DFT results

Within DFT-LDA, berlinite (AlPO$_{4}$) (+3% uniaxial strain along [11-20]) is found to have an average volume per atom of 12.4 Å^3/atom. Experiment gives unstrained AlPO4 (P3121) a volume of 12.86 Å³/atom (diffraction).
Sc$_{2}$Se$_{3}$ (space group R$\bar{3}$m) was studied in DFT-LDA, where its directional harmonic mean hole mass ⟨1/m$_{h}$*⟩⁻¹ equals 0.685 m0, its Voigt–Reuss–Hill shear modulus equals 23.31 GPa, its Young's modulus E in the Hill approximation equals 58.33 GPa, its elastic stiffness constant C$_{11}$ equals 111.0 GPa and its elastic stiffness constant C$_{12}$ equals 27.04 GPa.
W6PtAl (space group Pm-3) was studied in GGA-PBEsol, where its ΔE$_{f}$ equals -0.07 eV atom⁻¹.
Cs$_{2}$PbSnCl$_{6}$ (space group P4/m) (-3% uniaxial strain along [110]) was studied in HSE06@PBE, where its calculated lowest direct bandgap equals 1.896 eV.
Within PW91, RbMo2O6 (space group Fd-3m) is found to have an average DOS within approximately ±0.4 eV of the Fermi level of 0.468 states/eV per atom.
Within DFT-LDA, TaSe2 (space group P63/mmc) is found to have an average DOS within approximately ±0.2 eV of the Fermi level of 0.820 states/eV per atom.
PdNi (space group P-3m1) was studied in GGA-PBEsol, where its net magnetization equals 0.49 μB/atom.
Within PET-MAD-S 1.6 (machine-learned potential), ZrSi$_{2}$ (space group Fddd) is found to have an average volume per atom of 16.7 Å^3/atom. When ZrSi2 (Cmcm) is measured, the volume is 16.79 Å³/atom (diffraction).
RhCo$_{7}$ (space group C2/m) (-1% uniaxial strain along [001]) was studied in GGA-PBEsol, where its net magnetization equals 1.53 μB/atom.
Within HSE06@PBE, β-quartz SiO$_{2}$ (+0.75% biaxial strain in the (10-10) plane) is found to have a calculated lowest direct bandgap of 7.587 eV. Experimentally, unstrained SiO2 (P42/mnm) has an optical gap of 8.75 eV (single crystal, 290 K, optical absorption threshold).
Au$_{6}$CdZrSe$_{6}$ (space group R3) was studied in GGA-PBEsol, where its ΔE$_{f}$ equals -0.24 eV atom⁻¹.
Within rev-vdW-DF2, ordered W$_{0.25}$Mo$_{0.75}$Se$_{2}$ (space group P$\bar{6}$m2) (+0.5% biaxial strain in the (0001) plane) is found to have an average volume per atom of 20.7 Å^3/atom.
VWGe$_{4}$ (space group Pmc2$_{1}$) was studied in DFT-LDA, where its ΔE$_{f}$ equals -0.10 eV atom⁻¹.
Within GGA-PBEsol, Al2GeSiO7 (space group Cm) is found to have an electron band mass of 0.44 m0.
Ga$_{2}$AlN$_{3}$ (space group I$\bar{4}$m2) was studied in MACE-MPA-0 (machine-learned potential), where its elastic stiffness constant C$_{44}$ equals 152.5 GPa.
GaBNP (space group P$\bar{6}$m2) (on the lattice of AlBNP) was studied in PBE0, where its calculated E$_{g}$ equals 1.09 eV.
Within r²SCAN, RuCoSi$_{4}$ (space group R$\bar{3}$m) (at 3 GPa) is found to have an average volume per atom of 13.5 Å^3/atom.
Within DFT-LDA, graphite (C) (space group P6$_{3}$/mmc) (-2.4% biaxial strain in the (0001) plane, other dimensions held) is found to have an elastic strain energy of 44.26 meV atom⁻¹ and an average in-plane stress (σ$_{xx}$ + σ$_{yy}$)/2 (tensile > 0) of -35.20 GPa.
Within GGA-PBEsol, TaVO5 (space group Pmm2) is found to have an average volume per atom of 12.9 Å^3/atom. As measured, TaVO5 (Pnma) has a volume of 16.19 Å³/atom (diffraction).
TiNb$_{2}$TaC$_{4}$ (space group P2/m) (+3.6% uniaxial strain along [010]) was studied in DFT-LDA, where its average DOS within approximately ±0.2 eV of the Fermi level equals 0.360 states/eV per atom.
Within GGA-PBEsol, GaAlB3N5 (space group R3m) (+1.5% biaxial strain in the (11-20) plane, other dimensions held) is found to have a directional harmonic mean hole mass ⟨1/m$_{h}$*⟩⁻¹ of 0.922 m0, an elastic strain energy of 7.274 meV atom⁻¹ and an average in-plane stress (σ$_{xx}$ + σ$_{yy}$)/2 (tensile > 0) of 9.900 GPa.
cubic LaAlO$_{3}$ (+3% biaxial strain in the (110) plane) was studied in SCAN, where its average volume per atom equals 11.3 Å^3/atom. Experiment gives unstrained LaAlO3 (Pm-3m) a volume of 11.11 Å³/atom (diffraction).
A sheet of HfW2S3Se3 was studied in GGA-PBEsol, where its average nearest-neighbor distance ⟨d$_{NN}$⟩ equals 2.458 Å, its separation of the outermost nuclei along the surface normal equals 3.507 Å, its a equals 3.309 Å, its b lattice parameter equals 17.28 Å and its average distance from the Hf site to its 6 nearest neighbors equals 2.573 Å.
GaCrP (space group P$\bar{6}$2m) (+0.8% uniaxial strain along [1-100]) was studied in RPBE, where its net magnetization equals 0.22 μB/atom.